Simulation summary

r²SCAN run on GaCoZr (P-62m) finished: near-Fermi-level density of states (DOS, window half-width ≈ 0.4 eV) = 0.674 states/eV per atom
PBEsol+DMFT run on β-Co2P2O7, Zn atom occupying a Co lattice site (ZnCo), 1-in-6 replacement finished: largest persistent d-electron local moment in the paramagnet = 2.912 Bohr magnetons, largest instantaneous d-shell magnetic moment = 2.928 Bohr magnetons
rMS-RPBEl run on PtZr4Si (P4/mcc) finished: near-Fermi-level density of states (DOS, window half-width ≈ 0.4 eV) = 0.998 states/eV per atom
vdW-DF-C09 run on ZnBaOS (P3m1), N atom occupying an O lattice site (NO), 1-in-9 replacement finished: total magnetic moment per cell = 1 Bohr magnetons, maximum atom-resolved spin moment = 0.698 Bohr magnetons
r2SCAN+rVV10 run on CuPt6W (P4/mmm), Ni atom occupying a Cu lattice site (NiCu), 1-in-4 replacement finished: substitution energy E_sub = 0.26 eV
MGGAC run on (110)-oriented Fe2NbTi3 surface (P4/mmm), 10.4 Å thick finished: near-Fermi-level density of states (DOS, window half-width ≈ 0.2 eV) = 0.695 states/eV per atom
HSE06 run on Cr2AsPS8 (Cm) finished: maximum atom-resolved spin moment = 3.010 Bohr magnetons
r²SCAN run on TiTaO4 (P21/c), neutral Ti vacancy, 36-atom cell, from the pure elements finished: defect formation energy = 3.49 eV
LDA run on Ga2NAs (Pm), neutral As monovacancy (VAs) (site 3 of 3), 24-atom supercell, elemental reference states (remark: doubtful: it includes the strain energy of another functional's geometry) finished: defect formation energy = 1.70 eV
r2SCAN+rVV10 run on Ni5Co6Ir (Cmmm), Ru atom occupying a Co lattice site (RuCo) (next to 4 Co, 2 Ir and 6 Ni), 1-in-18 replacement finished: near-Fermi-level density of states (DOS, window half-width ≈ 0.4 eV) = 0.860 states/eV per atom, electron spin polarization in an energy window around EF = -57.39 %, total magnetic moment per cell = 46.98 Bohr magnetons, maximum atom-resolved spin moment = 2.057 Bohr magnetons
vdW-DF3-opt1 run on (10-10)-oriented GaPd2La surface (P63/mmc), 11.4 Å thick finished: WF = 3.67 eV
r²SCAN run on orthorhombic ZnSiN2 (Pna21), In substituting for Zn, 1 in 8 finished: cell parameter a = 5.266 Å, unit cell dimension b = 6.336 Å, c = 5.079 Å, mean dopant–neighbour distance over the 4 closest atoms = 2.216 Å, relative change in volume per atom = 3.069 %
MACE-MPA-0 (machine-learned potential) run on Zn10S2TeSe7 (P1), distant pair (remark: doubtful: the cell, or its vacuum, may be too small for this result) finished: energy of the pair relative to the two isolated defects = -0.052 eV
r²SCAN run on InSc2YN4 (C2/m), Cd atom occupying an Y lattice site (CdY), 1-in-4 replacement finished: computed largest energy gap near the Fermi level = 1.535 eV, computed energy separation between the highest filled and lowest empty states = 0.000 eV
LDA run on ordered Hf0.5Ti0.5N (P-3m1) finished: near-Fermi-level density of states (DOS, window half-width ≈ 0.4 eV) = 0.363 states/eV per atom
r²SCAN run on Co4RhNb (F-43m), neutral Nb-on-Co antisite (NbCo), 24-atom supercell, elemental reference states finished: defect formation energy = 0.94 eV
r²SCAN run on LaTe2S, neutral Te vacancy in a sheet, 32-atom cell (remark: doubtful) finished: WF = 5.02 eV
HSE06 run on TiSn2O4 (P42/mbc) finished: computed largest energy gap near the Fermi level = 1.916 eV, computed energy separation between the highest filled and lowest empty states = 1.916 eV [expt.: optical gap = 1.5 eV (roughly, the onset of the photovoltage, at an unstated temperature, by surface photovoltage spectroscopy, on a powder)]
LDA run on Nb2Zr2CN (P4mm), W atom occupying a Nb lattice site (WNb) (next to 4 C and 1 N), 1-in-8 replacement finished: near-Fermi-level density of states (DOS, window half-width ≈ 0.4 eV) = 0.732 states/eV per atom
HSE06+BSE run on MoCu2Se4 (I-42m), nanosheet, 1 layer thick finished: lowest direct exciton binding energy = 1.065 eV, lowest dipole-allowed exciton energy = 1.475 eV
BEEF-vdW run on Al2Co (P4/mmm), neutral Al-on-Co antisite (AlCo), Al-rich case, periodic cell with 24 atoms finished: defect formation energy = 1.26 eV
LDA run on Sr2VN3 (C2/c), (001) surface, 18.3 Å film finished: electron affinity χ = 2.66 eV
r²SCAN run on anatase (TiO2), neutral O monovacancy (VO), O-rich case, periodic cell with 30 atoms finished: defect formation energy = 5.49 eV
vdW-DF-C09 run on (010)-oriented SnZnPSb surface (Cc), 8.4 Å thick finished: computed smallest valence-to-conduction band gap at the same k-point = 0.829 eV
r²SCAN run on HgSbTeI (Cm), In atom occupying a Hg lattice site (InHg), 1-in-6 replacement finished: cell parameter a = 12.29 Å, unit cell dimension b = 4.443 Å, c = 5.317 Å, mean dopant–neighbour distance over the 2 closest atoms = 2.836 Å, relative change in volume per atom = -1.065 %
r2SCAN+rVV10 run on Al6Au3Sr2 (P31m), La atom occupying a Sr lattice site (LaSr), 1-in-6 replacement (remark: doubtful: it includes the strain energy of another functional's geometry) finished: substitution energy E_sub = -0.66 eV
rVV10 run on Sb2SSeTe (P1), neutral Se monovacancy (VSe) (site 1 of 3), 30-atom supercell (remark: doubtful: it relaxed to a cell whose proportions differ from the given one's by over 8%) finished: near-Fermi-level density of states (DOS, window half-width ≈ 0.4 eV) = 0.102 states/eV per atom
PBEsol run on GaTl2Hf (Fmmm) finished: atomic volume = 21.1 A^3/atom
PBEsol run on Ga2S2Te (I41md), Cu substituting for Ga, 1 in 16 (remark: doubtful: the moment doesn't fit the electron count, so bands are partly filled on this k-mesh) finished: total magnetic moment per cell = 1.006 Bohr magnetons, maximum atom-resolved spin moment = 0.213 Bohr magnetons
PBEsol run on Rb2K2LiAgAs2 (P-1) finished: formation enthalpy = -0.41 eV per atom
r2SCAN+SOC run on Ta2Ba3O7 (I4/mmm), Nb atom occupying a Ta lattice site (NbTa), 1-in-4 replacement finished: near-Fermi-level density of states (DOS, window half-width ≈ 0.4 eV) = 0.254 states/eV per atom
r2SCAN0 run on Ga2InBP4 (Amm2) finished: computed band-gap energy = 1.92 eV